{"formula": "tetragonal rutile SnO2", "case": "(101) facet, d_slab = 8.0 Å", "xc": "HSE06", "mean distance to the nearest neighbour [Å]": 2.017, "distance between the film's outermost nuclei [Å]": 6.925, "shortest distance between two atoms [Å]": 1.960}
{"formula": "Sr2SnO4 (strontium tin oxide)", "sg": "P42/ncm, No. 138", "xc": "HISS", "computed widest gap near the Fermi level [eV]": 5.553, "computed gap between filled and empty levels [eV]": 5.553, "expt.": "Sr2SnO4 (Cmce): optical gap 4.6 eV (roughly, at an unstated temperature, by optical absorption)"}
{"formula": "WReS4 (tungsten rhenium sulfide)", "sg": "Pmmn, No. 59", "case": "free-standing 2D crystal, 3-layer stack", "xc": "HSE06", "density of states within about 0.2 eV of the Fermi level [states/eV per atom]": 0.354}
{"formula": "Ni2Si (nickel silicide)", "sg": "Pnma, No. 62", "xc": "r2SCAN", "lattice constant a [Å]": 4.938, "lattice constant b [Å]": 3.702, "lattice constant c [Å]": 7.003, "expt.": "a = 7.061, b = 4.992, c = 3.741 Å (orthorhombic Co2Si-type, 300 K, Pbnm setting, powder x-ray diffraction, on the paper's own axes)"}